First-principles data

Task: estimate the PET-OMat-S (machine-learned potential) result for NbPtRu5Ta (Pmm2) (remark: without LO-TO splitting).
Answer: ω_max(Γ) 198 cm⁻¹

Task: estimate the PBE result for InN4Y3 (R-3m) (remark: without LO-TO splitting).
Answer: ω_max(Γ) 553 cm⁻¹

Q: What does CHGNet 0.3.0 (machine-learned potential) give for L12 NbRu3 (remark: without LO-TO splitting)?
A: The ω_max(Γ) is 108 cm⁻¹.

Task: estimate the PET-OMat-S (machine-learned potential) result for CsCl-type CoFe (biaxially strained by -1.2% in the (001) plane) (remark: without LO-TO splitting).
Answer: ω_max(Γ) 244 cm⁻¹

Task: estimate the PBEsol result for CuGaSTe (R3m) (uniaxially strained by +1% along [0001]) (remark: without LO-TO splitting).
Answer: ω_max(Γ) 368 cm⁻¹

Q: What does MACE-MPA-0 (machine-learned potential) give for O6Pb2SnTi (P4/mmm) (remark: without LO-TO splitting)?
A: The ω_max(Γ) is 725 cm⁻¹.

Q: What does r2SCAN give for NiAs-type BaO (P63/mmc) (under biaxial strain of +1% in the (0001) plane, other dimensions fixed) (remark: without LO-TO splitting)?
A: The ω_max(Γ) is 423 cm⁻¹.
In experiments on unstrained BaO (Fm-3m), the highest zone-centre phonon is 146 cm⁻¹ (infrared TO mode).

Task: estimate the r2SCAN result for a nanosheet of MoSSe (remark: without LO-TO splitting).
Answer: ω_max(Γ) 426 cm⁻¹

Task: estimate the PBE result for Al2LuO6Y (R32) (remark: without LO-TO splitting).
Answer: ω_max(Γ) 739 cm⁻¹

Q: What does PET-OMat-S (machine-learned potential) give for CTaV (P3m1) (remark: without LO-TO splitting)?
A: The ω_max(Γ) is 628 cm⁻¹.

Q: What does rigid-ion Morse (force field) give for Mg2O3Zn (P-3m1) (uniaxially strained by +2% along [0001]) (remark: without LO-TO splitting)?
A: The ω_max(Γ) is 701 cm⁻¹.

Task: estimate the r2SCAN+D3(BJ) result for orthorhombic Se2Si (remark: without LO-TO splitting).
Answer: ω_max(Γ) 508 cm⁻¹
In experiments on Se2Si (Ibam), the highest zone-centre phonon is 515 cm⁻¹ (bulk chain structure of edge-sharing tetrahedra, Raman).

Task: estimate the GFN1-xTB (tight binding) result for 2H-S2W (P63/mmc) (biaxially strained by +3% in the (0001) plane) (remark: without LO-TO splitting).
Answer: ω_max(Γ) 431 cm⁻¹
As measured, unstrained S2W (P63/mmc) has a highest zone-centre phonon of 438.3 cm⁻¹ (powder, 300 K, infrared reflectance).

Q: What does PBE give for HgSTeZn (P3m1) (remark: without LO-TO splitting)?
A: The ω_max(Γ) is 270 cm⁻¹.

Task: estimate the PET-OMAD-S (machine-learned potential) result for Pt3Ru5 (Pmm2) (remark: without LO-TO splitting).
Answer: ω_max(Γ) 226 cm⁻¹

Task: estimate the PBE result for BiMg2SbYb (P3m1) (uniaxially strained by -1.5% along [0001]) (remark: without LO-TO splitting).
Answer: ω_max(Γ) 228 cm⁻¹